compound; space group; system; theory; remark; result; measured
ceria (cerium dioxide); Fm-3m; -1% biaxial strain in the (111) plane; LDA; doubtful; electron effective mass 3.25 m0; -
potassium bismuth ruthenium oxide (KBiRu2O6); Imm2; -4.5% uniaxial strain along [001]; HSE06; -; max. atomic spin moment ms 1.428 μ_B; -
face-centered cubic aluminum; -; -; LAK; -; atomic volume 15.8 Å3/atom; volume 16.60 Å³/atom (diffraction)
Bi2Sb2S3Te3; Cm; -; MACE-MPA-0+D3(BJ) (machine-learned potential); -; frequency of the lowest Γ-point optical mode (negative values denote imaginary frequencies) 38.43 cm^-1; -
NbWP2Br2; P-6m2; +1.6% biaxial strain in the (0001) plane; rev-vdW-DF2; -; "length of lattice vector a 3.321 Å; unit-cell parameter c 12.41 Å; calculated density 6.987 g cm⁻³; mean nearest-neighbour distance 2.564 Å; minimum distance from Br to its nearest neighbors 2.671 Å; first-shell Br bond distance (max.) 2.671 Å"; -
zinc-blende aluminium phosphide; -; -1% biaxial strain in the (110) plane; PBEsol; -; calculated minimum direct band gap 3.154 eV; unstrained AlP (F-43m): smallest direct gap 3.6 eV (298 K)
Zr2WPtSi4; Pm; -; PET-OMat-S (machine-learned potential); -; frequency of the lowest Γ-point optical mode (negative values denote imaginary frequencies) 89.60 cm^-1; -
Sn3Ge8Si3; Cm; +2.25% uniaxial strain along [001]; PBE; -; "first-shell Sn bond distance (max.) 2.820 Å; average transverse strain -0.584 %"; -